Crystal & Space group & System & expt. & Functional & Remark & Result \\
\hline
RbKCa2Sb2 & P4mm & - & - & r²SCAN & - & calculated maximum gap around the Fermi energy 1.916 eV; calculated energy gap between occupied and unoccupied states 1.916 eV \\
Y2Sc3AlN6 & Pm & carbon substitutional on nitrogen (CN) (site 1 of 6), 1 in 12 & - & HSE & - & calculated maximum gap around the Fermi energy 0.598 eV; calculated energy gap between occupied and unoccupied states 0.000 eV \\
YLu2ScO6 & R3 & phosphorus substitutional on oxygen (PO) (site 1 of 2), 1 in 24 & - & GGA-PBEsol & - & calculated maximum gap around the Fermi energy 2.390 eV; calculated energy gap between occupied and unoccupied states 0.434 eV \\
InAl6N7 & Imm2 & magnesium substitutional on aluminum (MgAl) (site 2 of 3), 16.7% Mg & - & vdW-DF2 & - & calculated maximum gap around the Fermi energy 1.561 eV; calculated energy gap between occupied and unoccupied states 0.000 eV \\
Zn2SiO4 & I-42d & Ru substituting for Zn, 1 in 16 & undoped Zn2SiO4 (willemite, R-3): band gap 5.4 eV & HSE & - & calculated maximum gap around the Fermi energy 2.159 eV; calculated energy gap between occupied and unoccupied states 2.159 eV \\
Cu2ZnSiSe4 & Pmn2_1 & cadmium substitutional on zinc (CdZn), 1 in 4 & undoped Cu2ZnSiSe4 (wurtz-stannite, Pmn21): band gap 2.2 eV (300 K, indirect) & HSE & - & calculated maximum gap around the Fermi energy 1.653 eV; calculated energy gap between occupied and unoccupied states 1.653 eV \\
B20 RuSi & - & platinum substitutional on ruthenium (PtRu), 1 in 16 & undoped RuSi (P213): band gap 0.26 eV (electrical transport) & B3PW91 & doubtful: a hybrid seldom loses a moment, so this one has probably kept a false state from its start & calculated maximum gap around the Fermi energy 0.246 eV; calculated energy gap between occupied and unoccupied states 0.000 eV; total spin magnetic moment of the cell 0.000 μ_B; maximum site-projected spin moment 0.000 μ_B \\
CdI2-type SiS2 & - & tungsten substitutional on silicon (WSi), 1 in 24 & - & HSE & - & calculated maximum gap around the Fermi energy 1.325 eV; calculated energy gap between occupied and unoccupied states 1.325 eV; total spin magnetic moment of the cell 2 μ_B; maximum site-projected spin moment 1.074 μ_B \\
wurtz-stannite Cu2MnSiSe4 & - & - & - & r²SCANh & - & calculated maximum gap around the Fermi energy 1.803 eV; calculated energy gap between occupied and unoccupied states 1.803 eV; maximum site-projected spin moment 4.504 μ_B \\
BaCa2MgSe4 & Cmcm & bromine substitutional on selenium (BrSe) (next to 4 Ca), 1 in 16 & - & r²SCAN & - & calculated maximum gap around the Fermi energy 2.483 eV; calculated energy gap between occupied and unoccupied states 0.000 eV \\
InGaZnO4 & R3m & - & InGaZnO4 (phase not stated): band gap 3.4 eV & AM05 & - & calculated maximum gap around the Fermi energy 1.394 eV; calculated energy gap between occupied and unoccupied states 1.394 eV \\
Y3In3TiS8 & R-3m & selenium substitutional on sulfur (SeS) (5-fold site), 1 in 16 & - & HSE & - & calculated maximum gap around the Fermi energy 0.503 eV; calculated energy gap between occupied and unoccupied states 0.503 eV \\
4H-zinc sulphide & - & B-on-Zn substitution (site 2 of 2), on 1 of 16 sublattice sites & undoped ZnS (4H, P63mc): band gap 3.85 eV & GGA-PBEsol & doubtful: the moment doesn't fit the electron count, so bands are partly filled on this k-mesh & calculated maximum gap around the Fermi energy 1.697 eV; calculated energy gap between occupied and unoccupied states 0.000 eV \\
wurtz-stannite Ag2CdGeS4 & - & tellurium substitutional on sulfur (TeS) (site 1 of 3), 1 in 16 & undoped Ag2CdGeS4 (orthorhombic, Pna2_1, Pna21): band gap 2.32 eV & BEEF-vdW & - & calculated maximum gap around the Fermi energy 0.508 eV; calculated energy gap between occupied and unoccupied states 0.508 eV \\
TiGeO4 & Pmc2_1 & nitrogen substitutional on oxygen (NO) (next to 2 Ge and 1 Ti), 1 in 16 & - & HSE & doubtful & calculated maximum gap around the Fermi energy 2.763 eV \\
Pb8Se3Te5 & P-4m2 & gold substitutional on lead (AuPb) (site 1 of 4), 1 in 16 & - & HSE & - & calculated maximum gap around the Fermi energy 0.615 eV; calculated energy gap between occupied and unoccupied states 0.000 eV \\
RaB2SnO6 & R-3 & lead substitutional on tin (PbSn), 1 in 7 & - & HSE & - & calculated maximum gap around the Fermi energy 4.553 eV; calculated energy gap between occupied and unoccupied states 4.553 eV \\
KSrRhH6 & F-43m & neutral hydrogen-site vacancy (VH), 36-atom cell & - & DSH & doubtful & calculated maximum gap around the Fermi energy 2.961 eV \\
pyrite-type SiN2 & - & ruthenium substitutional on silicon (RuSi), 25% Ru & - & HSE & doubtful: the moment doesn't fit the electron count, so bands are partly filled on this k-mesh & calculated maximum gap around the Fermi energy 2.163 eV; calculated energy gap between occupied and unoccupied states 0.000 eV; total spin magnetic moment of the cell 1.48 μ_B; maximum site-projected spin moment 1.242 μ_B \\
K2SiAs2 & Ibam & - & - & TASK & - & calculated maximum gap around the Fermi energy 2.262 eV; calculated energy gap between occupied and unoccupied states 2.262 eV \\
Ga3NP2 & R3 & - & - & PBEsol0 & - & calculated maximum gap around the Fermi energy 0.909 eV; calculated energy gap between occupied and unoccupied states 0.909 eV \\
Mg3Cd3S2Se4 & Cm & - & - & HSE & - & calculated maximum gap around the Fermi energy 2.625 eV; calculated energy gap between occupied and unoccupied states 2.625 eV \\
AgTl2CrCl6 & C2/m & cadmium substitutional on thallium (CdTl), 1 in 8 & - & SCAN0 & - & calculated maximum gap around the Fermi energy 2.588 eV; total spin magnetic moment of the cell 13 μ_B; maximum site-projected spin moment 3.300 μ_B \\
Zn2TiO4 & Imma & gallium substitutional on zinc (GaZn) (4-fold site), 1 in 8 & undoped Zn2TiO4 (cubic inverse spinel, Fd-3m): optical gap 3.44 eV (direct Tauc plot, phase assigned within multiphase powder, diffuse reflectance Tauc plot) & TASK & - & calculated maximum gap around the Fermi energy 1.999 eV; calculated energy gap between occupied and unoccupied states 0.000 eV \\